According to r²SCAN, ThCr2Si2-type Co₂SmSi₂ has a shear modulus of 104 GPa and a Young's modulus of 253 GPa.

According to r²SCAN, Ru₂P [Pnma] has a largest atomic moment of 0.69 μB, a magnetisation of 0.28 T, a size of the spin polarisation at Fermi level of 35 % and a lead of parallel spins over the best other order of 5.9 meV per magnetic atom.

At the r²SCAN level, W₂LuLiO₈ [P2/c] shows a net magnetic moment of 0.00 μB/atom.

According to r²SCAN, the neutral O vacancy (V_O) in OsNiBa₂O₆ [P-3m1] (O-rich) has a formation energy of 3.05 eV.

At the G0W0 from r2SCAN level, VSrKO₄ [Pnma] (gap: G0W0) shows a theoretical least direct gap by G0W0, before the exciton of 6.63 eV.

At the r²SCAN level, Nb6InAl [Pm-3] shows a formation energy of -0.14 eV/atom.

At the r2SCAN+rVV10 level, NaCl-type NdSb shows a formation energy of -1.45 eV/atom. When it is measured, the formation enthalpy is -58.8 kcal/mol (NaCl type).

At the G0W0 with the Bethe-Salpeter equation (from r2SCAN) level, Ca3Al3N5 [P-1] (remark: estimated for the indirect exciton, with the direct one at 4.21 eV) shows a theoretical optical gap by G0W0 and the Bethe-Salpeter equation of 4.09 eV.

At the NEVPT2 level, Mg₆GeO₈ [Fm-3m] shows an energy of Ni²⁺'s ³T2 band of 1.108 eV, an energy of Ni²⁺'s ³T1(F) band of 1.89 eV and an energy of Ni²⁺'s ³T1(P) band of 3.45 eV.

At the r²SCAN level, the (0001) surface plane of Bi₂PtZr₆ [P-62m] (remark: on the Zr3Pt side of (0001), with the saddle 0.95 eV below the gas) shows a barrier to splitting gaseous H2S in r2SCAN of 0.00 eV.

According to r²SCAN, Ga₈IrY₂ [P4/mmm] has a shear modulus of 48 GPa and a Young's modulus of 122 GPa.

According to r²SCAN, InIr₂B₂ [I4/mmm] has a net magnetic moment of 0.00 μB/atom.

According to r2SCAN+rVV10, the neutral Se vacancy (V_Se) in CuLa₂CsSe₄ [Cmcm] (Se-rich) has a formation energy of 3.88 eV.

At the r2SCAN+rVV10 level, GdIrIn [P-62m] shows a density of 12.09 g/cm³, an energy above competing phases of -7 meV/atom, a cohesive energy of 5.60 eV/atom and a states at Fermi level of 0.65 per eV per atom.

At the HSE06 level, CaAgMg28Cr2O32 [Fmm2] shows a density of 3.88 g/cm³ and an energy above competing phases of 94 meV/atom.

According to r2SCAN+rVV10, the (111) surface plane of Cu₂RhZr [I4/mmm] has a surface energy of 2.27 J/m2.

At the r²SCAN level, W₃NbTa₆ [P4/mmm] shows a bulk modulus of 228 GPa.

According to r²SCAN, Bi₄ZnLa₂ [P-4m2] has a net magnetic moment of 0.00 μB/atom.

According to r²SCAN, SnMg₅₆Si₇N₄₈ [F222] has a formation energy of -0.92 eV/atom.

According to r²SCAN, the (10-2) surface plane of RuW₃Ta₆ [P2₁/m] (remark: on (10−2), O next to Ta and W, H to Ta) has an energy of H2O's fragments side by side in r2SCAN of -2.86 eV.

According to r²SCAN, Zr36VGe17N18 [P-6m2] has a bulk modulus of 163 GPa.

According to r²SCAN, MnTi₁₆C₈As₇ [P-6m2] has a density of 5.61 g/cm³, an energy above competing phases of 78 meV/atom, a cohesive energy of 5.90 eV/atom and a states at Fermi level of 0.51 per eV per atom.

At the HSE06 level, MoLuO₄Cl [P-1] shows a volume of 16.9 Å³/atom.

At the PBEsol level, hexagonal HfB₂ (compare: elements) shows a volume in PBEsol of 9.73 Å³ per atom and a formation energy in PBEsol of -1.081 eV per atom. When it is measured, the volume is 9.90 Å³/atom (diffraction) and the formation enthalpy is -335.98 kJ/mol, or -1.1607 eV/atom (AlB2 type, 298 K).

At the r2SCAN+rVV10 level, CF4 [C2/c] shows a shear modulus of 5 GPa and a Young's modulus of 14 GPa.

According to QSGW with the vertex, BaSr3O4 [Pm-3m] has a band gap by QSGW with the vertex of 5.71 eV and a least direct gap by QSGW with the vertex of 5.71 eV.

At the r²SCAN level, FeRe₂Si [Imm2] (remark: the magnetic order is undecided) shows a largest atomic moment of 2.11 μB, a magnetisation of 0.43 T and a size of the spin polarisation at Fermi level of 4 %.

According to DD-RSH-CAM with spin-orbit coupling, WO₂F₂ [Pmc2₁] has a theoretical excess of the least direct gap over the band gap by DD-RSH-CAM of 1.18 eV.

At the r²SCAN level, the (001) surface plane of GaHg₂AgS₄ [I-42m] shows a surface energy of 0.18 J/m2.

At the r²SCAN level, LaNb8O14 [Pbam] shows a density of 6.51 g/cm³, an energy above competing phases of 14 meV/atom, a cohesive energy of 6.92 eV/atom and a states at Fermi level of 0.16 per eV per atom.

According to r²SCAN, the (10-10) surface plane of V₂Ti₃Ge₃ [P6₃/mcm] has a surface energy of 2.06 J/m2.

At the r²SCAN level, Tl₂Dy₁₃ [C2/m] shows a volume of 29.9 Å³/atom.